DFT results

compound  space group  case  method  remark  result  measured
Ge1 Hf1 N4 Sn2  No. 8  uniaxial strain ε = +3% along [010]  PET-MAD-S 1.6+D3(BJ) (machine-learned potential)  -  energy difference ΔE with respect to the unstrained lattice 7.617 meV atom⁻¹; uniaxial normal stress (compression negative) 5.305 GPa  -
C1 Mo2 Zn2  No. 194  -  BEEF-vdW  -  mean atomic volume 15.0 Å^3/atom  -
C1 Mg1 N2  No. 166  uniaxial strain ε = -2.4% along [11-20]  DFT-HSE06  -  calculated minimum direct energy gap 5.926 eV; energy difference ΔE with respect to the unstrained lattice 2.835 meV atom⁻¹; uniaxial normal stress (compression negative) -3.397 GPa  -
chalcopyrite MgGeP2  -  -  HSEsol  -  calculated band gap 2.01 eV  MgGeP2 (sphalerite, F-43m): band gap 2.0 eV
Cd1 Se4 Zn3  No. 215  -  DFT-HSE06  -  calculated band gap 2.06 eV  Cd1 Se4 Zn3 (alloy, F-43m): band gap 2.46 eV (film, 15 K, photoluminescence)
C4 Hf1 Si1 Ti2  No. 156  -0.8% (0001) biaxial strain  DFT-r2SCAN  without LO-TO splitting  highest-frequency Γ mode without LO–TO splitting 832 cm-1  -
Ta3VMo2  P4/mmm  -  MACE-MPA-0 (machine-learned potential)  -  min. optical phonon freq. at Γ (imag. as negative) 68.93 cm-1  -
L11 PdAg  -  -  DFT (LDA)  -  mean atomic volume 15.2 Å^3/atom  -